In2PSb in P3m1
functional: PBEsol
energy of formation: -0.07 eV per atom

rock-salt KBr in Fm-3m, at 6 GPa
functional: PBEsol
Poisson's ratio (Hill average): 0.375
observed: KBr (rocksalt, Fm-3m) at ambient pressure: Poisson's ratio 0.3

ZnTe in F-43m, -0.5% biaxial strain in the (111) plane
functional: PBEsol
transverse speed of sound in a polycrystal: 2.047 km/s
elastic Debye temperature: 225.0 K
observed: ZnTe (F-43m): Debye temperature 225 K (from low-temperature elastic constants, on a single crystal)

germanium carbide in R-3m
functional: HSE06@PBE
calculated band gap: 1.13 eV

zinc-blende BP in F-43m, -0.75% biaxial strain in the (110) plane
functional: PBE
calculated band gap: 1.15 eV
observed: unstrained BP (F-43m): band gap 2.2 eV (powder, optical spectroscopy)

SnCdS<sub>2</sub> in R3m, at the lattice parameters of CdZnS<sub>2</sub>
functional: PET-MAD-S 1.6 (machine-learned potential)
remark: without LO-TO splitting
top optical phonon: 298 cm⁻¹

InScN2 in P3m1
functional: PBEsol
remark: doubtful
hole mass (harmonic mean over directions): 0.577 m_e

SrRh2 in Fd-3m
functional: PBE
density of states within about 0.2 eV of the Fermi level: 1.188 states/eV per atom

AlBaSiH in P3m1, uniaxial strain ∥ [0001]: -1.6%
functional: PET-MAD-S 1.6 (machine-learned potential)
volume: 20.9 Å³ per atom

aluminium antimonide in F-43m, uniaxial strain ∥ [110]: +1.5%
functional: PBEsol on HSE06 bands+SOC
electron mobility at 300 K (mean over directions): 325.9 cm²/(V s)
electron mobility at 300 K (along the stress): 628.8 cm²/(V s)
electron mobility at 300 K (across the stress, on average): 174.4 cm²/(V s)
hole mobility at 300 K (mean over directions): 771.3 cm²/(V s)
hole mobility at 300 K (along the stress): 388.7 cm²/(V s)
hole mobility at 300 K (across the stress, on average): 962.6 cm²/(V s)
observed: unstrained AlSb (ZnS type, F-43m): hole mobility 420 cm²/(V s); unstrained AlSb (cubic, F-43m): electron mobility 200 cm²/(V s) (300 K)

PdNa in Fd-3m
functional: LDA
calculated band gap: 0.00 eV

Sn<sub>3</sub>Ag in P-3m1, at the lattice parameters of AgIn<sub>3</sub>
functional: PBEsol
remark: doubtful
mean Fermi velocity: 9.223 10⁵ m/s

SnCaF<sub>6</sub> in Fm-3m
functional: r2SCAN
volume: 18.8 Å³ per atom

NbTiN2 in R3m
functional: PET-MAD-S 1.6 (machine-learned potential)
remark: without LO-TO splitting
top optical phonon: 582 cm⁻¹

CsCl-type ruthenium monoaluminide, under 5 GPa
functional: PBEsol
resistivity at 300 K: 6.2 μΩ cm
observed: RuAl (Pm-3m) at ambient pressure: resistivity 14.3 μΩ cm (polycrystal, 300 K, van der Pauw)

HT-lithium cobaltate
functional: PBEsol
shear modulus (Hill average): 92.11 GPa
Young's modulus (Hill average): 232.1 GPa
elastic constant C11: 370.6 GPa
elastic constant C12: 114.4 GPa
elastic constant C13: 76.51 GPa
observed: shear modulus 80 GPa (pulse-echo ultrasound), Young's modulus 198 GPa (pulse-echo ultrasound)

zinc blende cadmium(II) sulfide in F-43m
functional: r2SCAN
remark: doubtful: it includes the strain energy of another functional's geometry
energy relative to the wurtzite structure: 2.32 meV/atom

boron arsenate in I-4, at the lattice parameters of BPO<sub>4</sub>
functional: PBEsol
mean distance to the nearest neighbour: 1.506 Å
mean distance from the As site to its 4 nearest neighbours: 1.709 Å

RuTiCN in P3m1
functional: PBEsol
remark: without LO-TO splitting
top optical phonon: 737 cm⁻¹

metallic lithium in Im-3m, under 0.5 GPa
functional: r2SCAN
electron-phonon coupling constant λ: 0.454
electrons' mean free path at 300 K: 12.68 nm
observed: Li (phase not stated) at ambient pressure: electron–phonon coupling constant 0.41 (empirical, from tunnelling, Tc and specific heat)

rutile osmium(IV) oxide
functional: r2SCAN
density of states within about 0.2 eV of the Fermi level: 0.377 states/eV per atom

delafossite CuGaO2 in R-3m, +3.6% uniaxial strain along [0001], other dimensions held
functional: HSEsol
calculated smallest direct gap: 3.342 eV
observed: unstrained CuGaO2 (Pna21): band gap 1.47 eV (powder, diffuse reflectance absorption edge)

WTiN in P4/nmm
functional: r2SCAN
energy of formation: -0.34 eV per atom

rock salt calcium monoselenide in Fm-3m, under 2 GPa
functional: PBE+D3(BJ)
volume: 24.4 Å³ per atom